| compound | symmetry | system | method | remark | result | measured |
|---|---|---|---|---|---|---|
| Ba2RuVO6 | P4/mmm | +1% uniaxial strain along [110] | GGA-PBE | doubtful | spin polarization near EF -5.04 % | - |
| LaFe2SbO6 | R32 | - | GGA-PBE | not the ground state | spin polarization near EF -55.67 %; maximum atom-resolved spin moment 2.869 Bohr magnetons | - |
| Ti3Co3Ge2Si | P-62m | +1% biaxial strain in the (0001) plane, other dimensions held | GGA-PBEsol | - | spin polarization near EF 6.98 %; maximum atom-resolved spin moment 0.181 Bohr magnetons; energy relative to the unstrained structure 3.031 meV atom⁻¹; average in-plane normal stress (+ tensile, − compressive) 3.915 GPa | - |
| monoclinic WTi3O8 | C2/m | +2% biaxial strain parallel to (001), zero out-of-plane strain | GGA-PBEsol | doubtful: the run may have ended in a false, metastable or unconverged electronic or spin state | spin polarization near EF 13.91 %; maximum atom-resolved spin moment 0.156 Bohr magnetons | - |
| tetragonal Sr2IrSnO6 | P4/mmm | - | GGA-PBEsol | doubtful | spin polarization near EF -8.36 % | - |
| trigonal H2CoO2 | P-3m1 | - | DFT-LDA | - | spin polarization near EF -99.94 %; maximum atom-resolved spin moment 2.552 Bohr magnetons | - |
| B2 TiCo | Pm-3m | - | GGA-PBE | doubtful | spin polarization near EF 36.29 % | - |
| FePO4 | Cmcm | - | GGA-PBEsol | not the ground state | spin polarization near EF -12.01 %; maximum atom-resolved spin moment 3.901 Bohr magnetons | FePO4 (Pnma): ordered moment 4.15 μB (for Fe, at 2 K, by neutron diffraction, on a powder) |